| Compound | Space group | System | Method | Result | measured |
|---|---|---|---|---|---|
| A15 Nb3Ga | Pm-3n | - | PBEsol | volume 17 Å³ per atom | volume 17.21 Å³/atom (diffraction) |
| tetragonal ordered MnCuCdAl₀.₅In₀.₅ | P4mm | 1 + 1 superlattice | SevenNet-l3i5 (machine-learned potential) | shear modulus (Hill average) 25.89 GPa; Young's modulus (Hill average) 70.19 GPa; elastic constant C11 103.3 GPa; elastic constant C12 68.46 GPa; elastic constant C13 71.01 GPa; elastic constant C33 101.7 GPa | - |